When Ge2 S1 Se1 [I4_1/amd, no. 141] (at a pressure of 2 GPa) is calculated with hybrid DFT (HSE06), the mean atomic volume is 20.3 A^3/atom. When Al2 Nb2 Zr1 [P4/mbm, no. 127] is calculated with hybrid DFT (HSE06), the mean atomic volume is 17.9 A^3/atom. When hexagonal VSi2 is calculated with r²SCAN+rVV10, the mean atomic volume is 12.5 A^3/atom. In experiments on it, the volume is 12.82 Å³/atom (diffraction). When Cu2 S2 Sn1 Te1 [Imm2, no. 44] (at a pressure of 12 GPa) is calculated with PET-OMat-S (machine-learned potential), the mean atomic volume is 19.9 A^3/atom.